Calculated properties

Task: estimate the DFT (PBE) result for GeIn2S2Te2 (I-4m2).
Answer: N(E) within ~0.2 eV of EF 0.258 states/eV per atom

Task: estimate the vdW-DF-C09 result for TaNbCN (P6_3mc).
Answer: N(E) within ~0.2 eV of EF 0.306 states/eV per atom

Task: estimate the DFT (PBE) result for L12 Fe3Pt (Pm-3m) (+1.2% biaxial strain in the (001) plane).
Answer: N(E) within ~0.2 eV of EF 1.117 states/eV per atom, avg. Fermi velocity vF 3.156 10⁵ m/s, electron spin polarization in an energy window around EF -48.58 % and maximum spin magnetic moment on a single atom 2.696 μB
As measured, unstrained Fe3Pt (Pm-3m) has an ordered moment of 2.7 μB (for Fe).

Q: What does DFT (PBEsol) give for ZrWMo2N4 (P2/m) (-1.5% uniaxial strain along [010])?
A: The N(E) within ~0.2 eV of EF is 0.439 states/eV per atom, the E(ε) − E(0) is 3.236 meV per atom and the applied uniaxial stress (σ > 0 for tension) is -6.699 GPa.

Q: What does AM05 give for AuInSn2 (P-3m1)?
A: The N(E) within ~0.2 eV of EF is 0.375 states/eV per atom and the avg. Fermi velocity vF is 9.033 10⁵ m/s.

Task: estimate the GFN1-xTB (tight binding) result for Si3C2 (Imm2).
Answer: N(E) within ~0.2 eV of EF 0.192 states/eV per atom

Q: What does rev-vdW-DF2 give for V2WMo2C5 (R-3m) (on the lattice of V2WNb2C5)?
A: The N(E) within ~0.2 eV of EF is 0.537 states/eV per atom.

Task: estimate the DFT (PBE) result for TiIrSi2 (P21/m).
Answer: N(E) within ~0.2 eV of EF 0.522 states/eV per atom

Task: estimate the DFT (PBE) result for Mn2PtNi (Cmmm).
Answer: N(E) within ~0.2 eV of EF 0.590 states/eV per atom, avg. Fermi velocity vF 4.098 10⁵ m/s, electron spin polarization in an energy window around EF -30.65 % and maximum spin magnetic moment on a single atom 3.611 μB

Q: What does revTPSS give for TiVO4 (I-4m2)?
A: The N(E) within ~0.2 eV of EF is 0.529 states/eV per atom, the electron spin polarization in an energy window around EF is 98.68 % and the maximum spin magnetic moment on a single atom is 1.002 μB.

Task: estimate the DFT (PBEsol) result for PtNiGeSi (Pmn2_1) (-3% uniaxial strain along [010]).
Answer: N(E) within ~0.2 eV of EF 0.301 states/eV per atom, E(ε) − E(0) 4.961 meV per atom and applied uniaxial stress (σ > 0 for tension) -4.082 GPa

Task: estimate the DFT-LDA result for Ni4SiGe3 (Pm) (-2.4% biaxial strain in the (100) plane).
Answer: N(E) within ~0.2 eV of EF 0.270 states/eV per atom and mean in-plane stress (negative in compression) -4.760 GPa

Task: estimate the DFT-LDA result for TiReS4 (P-6m2) (at 2 GPa).
Answer: N(E) within ~0.2 eV of EF 0.738 states/eV per atom and maximum spin magnetic moment on a single atom 0.002 μB

Task: estimate the WC result for CaHfCd2Sn4 (P4/mmm) (remark: doubtful).
Answer: N(E) within ~0.2 eV of EF 0.469 states/eV per atom

Task: estimate the DFT-LDA result for PtGeSb2Te5 (P3m1).
Answer: N(E) within ~0.2 eV of EF 0.626 states/eV per atom

Q: What does DFT (PBE) give for ScV3As5 (P-62m)?
A: The N(E) within ~0.2 eV of EF is 0.804 states/eV per atom, the electron spin polarization in an energy window around EF is 39.20 % and the maximum spin magnetic moment on a single atom is 0.995 μB.